Computed values

| Formula | Symmetry | System | Method | Result | measured |
|---|---|---|---|---|---|
| KMnAs | P4/nmm | - | DFT (PBE) | highest spin moment of any atom 3.430 μB | ordered moment 4.03 μB (powder, for Mn, 14 K, neutron diffraction) |
| Pb2FeNbO6 | Pmm2 | spins alternating (010) planes | DFT (PBEsol) | highest spin moment of any atom 3.187 μB; energy relative to the ferromagnetically initialized state 0.83 meV per Fe atom | PbFe0.5Nb0.5O3 (alloy, rhombohedral perovskite, R3): ordered moment 2.55 μB (polycrystal, for Fe, 4.2 K, neutron diffraction) |
| SrFe2Ge2O7 | Cmcm | - | PBE+U | highest spin moment of any atom 3.710 μB | - |
| NaCrO2 | C2/m | - | DFT (PBEsol) | highest spin moment of any atom 2.682 μB | - |